Computed values

Q: What does r2SCAN+D3(BJ)-ATM give for GeSi2C2Sn (space group P3m1)?
A: The volume is 15.4 Å³ per atom.

Task: estimate the r²SCAN result for AlGa2As3 (space group Imm2).
Answer: volume 22.8 Å³ per atom

Task: estimate the RPBE result for Au4Cr (space group I4/m).
Answer: volume 18.3 Å³ per atom

Q: What does MACE-MPA-0 (machine-learned potential) give for HfSn3O8 (space group C2)?
A: The volume is 25.2 Å³ per atom.

Task: estimate the MACE-MPA-0 (machine-learned potential) result for MgSnO2 (space group P2_1/m).
Answer: volume 16.6 Å³ per atom

Task: estimate the PBEsol result for CsAg3S2 (space group C2/m).
Answer: volume 23.1 Å³ per atom
In experiments on it, the volume is 24.09 Å³/atom (diffraction).

Task: estimate the PBEsol result for GaBP2 (space group Pmc2_1).
Answer: volume 15.4 Å³ per atom

Q: What does LDA give for zinc-blende GaAs (space group F-43m)?
A: The volume is 22.2 Å³ per atom.
When it is measured, the volume is 22.59 Å³/atom (diffraction).

Task: estimate the PBE+D3(BJ) result for HfZrBr7Cl (space group P1).
Answer: volume 31.8 Å³ per atom

Q: What does GFN1-xTB (tight binding) give for Si2GeC (space group P-4m2)?
A: The volume is 16.3 Å³ per atom.

Q: What does MACE-MPA-0 (machine-learned potential) give for ScInN2 (space group P3m1)?
A: The volume is 15.2 Å³ per atom.

Task: estimate the CHGNet 0.3.0 (machine-learned potential) result for SnSi3 (space group P3m1).
Answer: volume 23.8 Å³ per atom